First-principles data

monoclinic NiCuPbF6 (P21) by a study of an altermagnet's splitting in HSE06 (with r2SCAN's k-mesh correction) (remark: from a coarse k-mesh) -> mean altermagnetic spin-splitting energy calculated with the HSE06 hybrid functional 0.025 eV
triclinic Sc3Fe5O12 (P1) by PBE -> largest site-resolved magnetic moment 3.67 Bohr magnetons, μ_0M_s 0.80 T, lowest energy among non-FM spin configurations, referenced to FM -256 meV per magnetic atom
cubic GaYCs2Br6 (Fm-3m) by r2SCAN+rVV10 -> enthalpy of formation -1.82 eV atom⁻¹
tetragonal RuSr2O3Cl (P4/nmm), double counting: following, kelvin: 600 by PBEsol+DMFT at 600 K -> share of the density of states projected onto magnetic ions at the poorer edge of that gap 0.0 %
rhombohedral CdMo2As2 (R-3) by r2SCAN+rVV10 -> mean atomic volume 20.4 Å³/atom
BaSrZrSnO6 (F-43m) by G0W0 with the Bethe-Salpeter equation (from r2SCAN) (remark: only a ceiling) -> theoretical exciton binding energy E_b accounted for in the optical band gap 0.64 eV
type-d CuKF3 by PBE -> mean atomic volume 14.2 Å³/atom [lab value: CuKF3 (I4/mcm): volume 13.49 Å³/atom (diffraction)]
CuCl2 (P21/c) by r2SCAN+D4 -> calculated density 3.80 g/cm^3 [lab value: CuCl2 (C2/m): density 3386 kg/m³ (298 K)]
γ-Co2SiO4 by r2SCAN+U+rVV10 -> largest site-resolved magnetic moment 2.62 Bohr magnetons, μ_0M_s 1.04 T, lowest energy among non-FM spin configurations, referenced to FM 2 meV per magnetic atom [lab value: Co2SiO4 (Pnma): ordered moment 3.9 μB (for Co, 4.2 K, Co1 (4a) site, neutron diffraction)]
C3O3N3Cl3 (C2) by r2SCAN+D4 -> mean atomic volume 16.4 Å³/atom
tetragonal Cu4RbSe3 (P4/mmm) by r2SCAN -> net magnetic moment μ 0.00 μB/atom
trigonal GaMgLiF6 (P-31c) by r2SCAN -> modulus of rigidity 60 GPa, E-modulus 149 GPa